Task: estimate the DFT-r2SCAN result for monoclinic silicon dioxide (Cc) (-3.6% uniaxial strain along [010]).
Answer: energy relative to the unstrained cell 4.021 meV/atom and uniaxial stress, positive in tension -2.012 GPa

Task: estimate the PET-OMat-S (machine-learned potential) result for Ce2GaSb4As (Cmmm).
Answer: formation energy -0.56 eV/atom

Q: What does DFT-PBE give for CsCl-type YZn?
A: The elastic constant C44 is 43.28 GPa, the Drude plasma energy (mean over directions) is 4.154 eV, the resistivity times mean free path, ρλ (mean over directions) is 10.77 10⁻¹⁶ Ω m², the Poisson's ratio (Hill average) is 0.268, the longitudinal speed of sound in a polycrystal is 4.317 km/s and the transverse speed of sound in a polycrystal is 2.429 km/s.
In the lab, YZn (Pm-3m) shows a C44 of 47.3 GPa (single crystal, single-crystal measurement).

Q: What does SevenNet-0 (machine-learned potential) give for rhombohedral Y2ScBiO6 (R3)?
A: The lowest optical phonon at the zone centre (negative if imaginary) is 98.37 cm⁻¹.

Task: estimate the EAM (force field) result for L11 NiCu (+2% biaxial strain in the (0001) plane).
Answer: energy relative to the unstrained cell 8.492 meV/atom and mean in-plane stress, positive in tension 5.643 GPa

Task: estimate the PET-OMAD-S (machine-learned potential) result for Sn2SeTe (R-3m) (on the lattice of Pb2SeTe) (remark: without LO-TO splitting).
Answer: highest zone-center phonon 108 cm-1

Q: What does PET-OMAD-S+D3(BJ) (machine-learned potential) give for trigonal Ga4TeSeS2 (P3m1) (-1% uniaxial strain along [1-100])?
A: The energy relative to the unstrained cell is 0.568 meV/atom and the uniaxial stress, positive in tension is -0.836 GPa.

Q: What does DFT-PBE give for orthorhombic VTaO4 (Cmmm) (+1.2% uniaxial strain along [001])?
A: The longest distance from V to its first shell of neighbours is 2.050 Å and the mean transverse strain is -0.403 %.